First-principles data

formula; space group; theory; result; observed
Ti5Si3; I4/mcm; PBEsol; "shear modulus 80 GPa; Young's modulus 204 GPa"; "Ti5Si3 (Mn5Si3 type, P63/mcm): Young's modulus 225 GPa; Ti5Si3 (P63/mcm): shear modulus 96 GPa (single crystal, Hill average of elastic constants measured by resonance)"
stannite ZnCu2SiTe4; -; the study of doping limits (r²SCAN, against HSE06's band edges); "n-type doping limit below the conduction-band bottom 0.67 eV; p-type doping limit above the valence-band top -0.11 eV; higher doping limit 0.67 eV"; -
delafossite CuYO2(01-12) surface; R-3m; the study of adsorption in HSE06+D4 (starting from r²SCAN's structures); adsorption energy of H by HSE06+D4 1.03 eV; -
orthorhombic Sr2Ge; -; HSE06; magnetic moment 0.00 μB per atom; -